Calculated properties

TaMn2 (space group P63/mmc) | DFT (r2SCAN) | largest local spin moment inside an integration sphere 2.76 Bohr magnetons | energy of the lowest competing magnetic order relative to the lowest altermagnetic order -76 meV per magnetic atom
CuTa2O6 (space group Immm, orthorhombic) | r2SCAN+U | largest local spin moment inside an integration sphere 0.70 Bohr magnetons
Rb2CrCl4F2 (space group Fmmm) | r2SCAN+U+rVV10 | largest local spin moment inside an integration sphere 1.64 Bohr magnetons
YCoBC (space group P4/nmm, tetragonal) | DFT (r2SCAN) | largest local spin moment inside an integration sphere 1.27 Bohr magnetons
perovskite InCrO3 | r2SCAN+U | largest local spin moment inside an integration sphere 2.41 Bohr magnetons | mean spin-splitting energy over the uppermost 1 eV of the occupied bands 0.017 eV | mean spin splitting ⟨ΔEs⟩ of the empty bands (lowest 1 eV) 0.015 eV | energy of the lowest competing magnetic order relative to the lowest altermagnetic order 3.1 meV per magnetic atom; vs experiment: ordered moment 2.5 μB (for Cr, 1.5 K, neutron powder diffraction)
Nb2MnAl3 (space group P6_3/mmc, hexagonal) | DFT (r2SCAN) | largest local spin moment inside an integration sphere 3.18 Bohr magnetons | energy of the lowest competing magnetic order relative to the lowest altermagnetic order -35 meV per magnetic atom
Fe4Al3B2 (space group P4/mmm) | DFT (r2SCAN) | largest local spin moment inside an integration sphere 1.51 Bohr magnetons | energy of the lowest competing magnetic order relative to the lowest altermagnetic order -107 meV per magnetic atom
LiTlMnI4 (space group I-4) | r2SCAN+U+rVV10 | largest local spin moment inside an integration sphere 4.56 Bohr magnetons
YCr(PO4)2 (space group P-3m1) | r2SCAN+U | largest local spin moment inside an integration sphere 2.41 Bohr magnetons
Li2Rh2US6 (space group C2/m, monoclinic) | DFT (r2SCAN) | largest local spin moment inside an integration sphere 1.71 Bohr magnetons
K6MnS4 (space group P6_3mc, hexagonal) | r2SCAN+rVV10 | largest local spin moment inside an integration sphere 4.19 Bohr magnetons | mean spin-splitting energy over the uppermost 1 eV of the occupied bands 0.001 eV | mean spin splitting ⟨ΔEs⟩ of the empty bands (lowest 1 eV) 0.001 eV | energy of the lowest competing magnetic order relative to the lowest altermagnetic order 0.1 meV per magnetic atom
PuAs (space group Fm-3m, cubic) | r2SCAN+rVV10 | largest local spin moment inside an integration sphere 4.79 Bohr magnetons; vs experiment: ordered moment 0.58 μB (for Pu)
Sc2CrAl3 (space group R-3m) | DFT (r2SCAN) | largest local spin moment inside an integration sphere 3.18 Bohr magnetons
Ti4CuAl3 (space group Pmma) | DFT (r2SCAN) | largest local spin moment inside an integration sphere 0.74 Bohr magnetons | energy of the lowest competing magnetic order relative to the lowest altermagnetic order -19 meV per magnetic atom
Sc3Mn4Ge4 (space group Immm) | DFT (r2SCAN) | largest local spin moment inside an integration sphere 3.46 Bohr magnetons | energy of the lowest competing magnetic order relative to the lowest altermagnetic order -49 meV per magnetic atom
Ta4FeZn (space group P4/mcc) | DFT (r2SCAN) | largest local spin moment inside an integration sphere 1.64 Bohr magnetons